PBE+D3(BJ) gives the point defect I_{Se} (site 2 of 5) in ZrHf3Se5Te3 (Pm) (substitution level 1/10) (remark: doubtful) a total magnetic moment per cell of 0.378 μB and a max. atomic spin moment m_s of 0.067 μB.
DFT-PBEsol gives the (100) facet of CdPb3Te4 (C2/m) (film 7.3 angstroms in thickness) a conduction band minimum below the vacuum level of 3.96 eV.
MACE-MPA-0 (machine-learned potential) predicts that the (11-20) facet of AlGa2N3 (P3m1) (film 9.5 angstroms in thickness) has a γ_surf of 1.73 J/m².
DFT-PBE predicts that the point defect V_{C} (q = 0) in Nb2CN (R-3m) (28-atom host supercell, chemical potentials taken from the elemental phases) (remark: doubtful: it includes the strain energy of another functional's geometry) has a defect formation energy of 0.70 eV.
DFT-PBEsol gives the (11-20) facet of hexagonal-diamond Ge (P63/mmc) (film thickness: 12.0 Å, termination: H) a calculated VBM–CBM gap of 0.82 eV.
DFT-PBE gives the (001) surface of Ni2GeSi (P21) (13.7 Å film) a density of states within about 0.2 eV of the Fermi energy of 0.425 states/eV per atom.
DFT-PBEsol predicts that a slab cut parallel to the (001) plane of NiGe (approximately 9 Å thick, with Al on the outermost Ge sites) has a work function φ of 4.09 eV.
PBE+D3(BJ) predicts that an atomically thin sheet of GaInS2 (R3m) (1 layer thick) has a mean nearest-neighbor separation of 2.448 Å, a thickness between the outermost atoms of 4.951 Å and a length of lattice vector a of 3.725 Å.
GFN1-xTB (tight binding) gives the point defect As_{C} (site 2 of 2) in Si2CGe (R3m) (substitution level 1/8) a density of states within about 0.4 eV of the Fermi energy of 0.112 states/eV per atom.
PBE+D4 predicts that the (100) surface of CaN2 (I4/mmm) (5.3 Å film) (remark: doubtful: it includes the strain energy of another functional's geometry) has a γ_surf of 0.77 J/m².
DFT-PBE predicts that a slab cut parallel to the (100) plane of ZrO2 (approximately 8 Å thick, with Se on the outermost O sites) (remark: doubtful: the cells may differ in a second way, such as a distortion that only some of them made, so their differences needn't come from the stated change) has a calculated VBM–CBM gap of 1.89 eV.
DFT (LDA) gives the (100) surface of PtPdSn8 (C222) (13.1 Å film) a work function φ of 4.43 eV.
DFT-PBE gives the (10-11) facet of In2Sr (P63/mmc) (film 7.6 angstroms in thickness) a density of states within about 0.2 eV of the Fermi energy of 0.809 states/eV per atom.
RPBE predicts that the (110) surface of InTe (Fm-3m) (20.0 Å film) (remark: doubtful: it includes the strain energy of another functional's geometry) has a γ_surf of 0.18 J/m².
HSE03 gives an atomically thin sheet of PbSrPI (R3m) (1 layer thick) (remark: doubtful) a conduction band minimum below the vacuum level of 4.90 eV.
DFT-PBE gives Ti2Hf3N5 (Immm) an E_f of -1.71 eV per atom.
DFT-PBEsol gives Fe2CoNi (Pmma) a volume per atom of 10.7 Å3/atom.
As measured, SnO2 (rutile, P42/mnm) has an ionisation energy of 8.5 eV. WC gives the (001) facet of rutile SnO2 (P42/mnm) (film 6.4 angstroms in thickness) an ionisation energy of 6.86 eV.
When MoSe2 (P63/mmc) is measured, the hole mass is 0.6 m_e (monolayer, 80 K, micro-ARPES). DFT (LDA) predicts that 3R-MoSe2 (R3m) has a hole effective mass (harmonic mean over directions) of 0.944 m₀.
DFT-PBEsol gives the (100) facet of WAlGaO6 (P-421m) (film 4.6 angstroms in thickness) a conduction band minimum below the vacuum level of 5.20 eV.
RPBE predicts that a neutral Al-on-Sc antisite in Sc2AlN3 (I4/mmm) (30-atom cell) has a calculated maximum bandgap in the neighbourhood of the Fermi energy of 0.583 eV and a calculated energy gap between occupied and unoccupied states of 0.583 eV.
DFT-PBEsol gives the (010) facet of HfTi2CN2 (Imm2) (film 6.5 angstroms in thickness) a γ_surf of 1.66 J/m².
DFT (LDA) gives the point defect Au_{Mg} in rutile MgF2 (P42/mnm) (+1.5% (001) epitaxial strain, dopant fraction 1/8) a total magnetic moment per cell of 1 μB and a max. atomic spin moment m_s of 0.635 μB.
DFT-PBE predicts that NbTaO5 (Pmm2) has a length of lattice vector a of 3.859 Å, a b-axis length of 7.453 Å and a unit-cell parameter c of 6.221 Å.